Computed values

| crystal | space group | system | theory | remark | result | experimental value |
|---|---|---|---|---|---|---|
| MgCaPH | R-3m | +2% biaxial strain in (11-20), no Poisson relaxation | DFT-PBEsol | without LO-TO splitting | highest phonon wavenumber at q = 0 (without LO–TO splitting) 1104 cm⁻¹ | - |
| BeCdGe2As4 | I-4 | -2% uniaxial strain along [001] | DFT (r2SCAN) | without LO-TO splitting | highest phonon wavenumber at q = 0 (without LO–TO splitting) 470 cm⁻¹ | - |
| NbTl2RbSe4 | I-42m | - | DFT (LDA) | - | calculated Eg (direct) 2.074 eV | - |
| ordered LiTlS0.5Te1.5 | C2 | - | optB88-vdW | doubtful: it includes the strain energy of another functional's geometry | ΔEf -0.51 eV/atom | - |
| NaHCl2 | Pnnm | - | r²SCAN+D3(BJ)-ATM | - | ΔEf -1.38 eV/atom | - |
| Mg2Ga2Se5 | P-3m1 | - | HSEsol | - | calculated VBM–CBM gap 1.34 eV | - |
| SnZnCl6 | R-3 | - | PET-MAD-S 1.6+D3(BJ) (machine-learned potential) | without LO-TO splitting | highest phonon wavenumber at q = 0 (without LO–TO splitting) 313 cm⁻¹ | - |
| Zr2Hf2CN | Cmmm | - | r²SCAN+SOC | - | calculated VBM–CBM gap 0.00 eV | - |
| silver aluminium diselenide (AgAlSe2) | R-3m | - | DFT (LDA) | - | atomic volume 19.0 Å³/atom | AgAlSe2 (I-42d): volume 23.83 Å³/atom (diffraction) |
| ZrSrSi2O7 | C2 | +2% (001) biaxial strain | hybrid DFT (HSE06) | - | calculated Eg (direct) 6.298 eV | - |
| Li2TlRhO4 | P2/m | - | DFT-PBEsol | - | ΔEf -1.20 eV/atom | - |
| InMn2AgTe4 | I-42m | -1.5% (001) biaxial strain | DFT (r2SCAN) | - | atomic volume 32.3 Å³/atom | - |
| CsH2N | Cm | -1% (100) biaxial strain | PET-MAD-S 1.6 (machine-learned potential) | doubtful: it relaxed to a cell whose proportions differ from the given one's by over 8%; without LO-TO splitting | highest phonon wavenumber at q = 0 (without LO–TO splitting) 3435 cm⁻¹ | - |
| Cs2MgI2Cl2 | I4/mmm | - | DFT (LDA) | - | ε(0) 7.3 | - |
| Al2In3Zr3 | P-62m | constrained to the Ti3In3Al2 lattice | LDA (VWN) | - | calculated VBM–CBM gap 0.00 eV | - |
| Nb3CN2 | Amm2 | - | vdW-DF2 | - | density of states within about 0.2 eV of the Fermi energy 0.281 states/eV per atom | - |